Simulation summary

We ran HSE06 on CsSbTe3 (No. 14) and found that its calculated minimum vertical gap between the valence and conduction bands is 0.94 eV.
We ran r2SCANh on OsLiO2F2 (No. 109) and found that its calculated minimum vertical gap between the valence and conduction bands is 1.37 eV and its crystallographic density D_x is 7.09 g/cm^3.
We ran HSE06 on CuIrS2 (Pnma) and found that its calculated minimum vertical gap between the valence and conduction bands is 1.83 eV and its calculated E_g (with SOC) is 1.47 eV.
As measured, VO2 (P21/c) has a density of 4.65 g/cm³. When vanadium dioxide (VO2) (No. 61) is calculated with HSE06, the calculated minimum vertical gap between the valence and conduction bands is 1.89 eV and the crystallographic density D_x is 4.53 g/cm^3.
When Be3HCl5 (No. 9) is calculated with HSE06, the calculated minimum vertical gap between the valence and conduction bands is 8.00 eV.
When B3O4NH2 (C2) is calculated with HSE06, the calculated minimum vertical gap between the valence and conduction bands is 9.49 eV and the crystallographic density D_x is 2.96 g/cm^3.
As measured, SbO2 (phase not stated) has a density of 6.695 g/cm³ (specific gravity). As measured, SbO2 (Pna21) has a band gap of 3.26 eV (powder, UV-vis absorption at room temperature). When β-antimony tetroxide is calculated with r2SCANh, the calculated minimum vertical gap between the valence and conduction bands is 3.27 eV, the crystallographic density D_x is 6.49 g/cm^3 and the energy above the lowest-energy combination of other phases is 146 meV/atom.
We ran HSEsol on ScCu2LuS4 (No. 156) and found that its calculated minimum vertical gap between the valence and conduction bands is 2.64 eV, its crystallographic density D_x is 5.33 g/cm^3 and its energy above the lowest-energy combination of other phases is 10 meV/atom.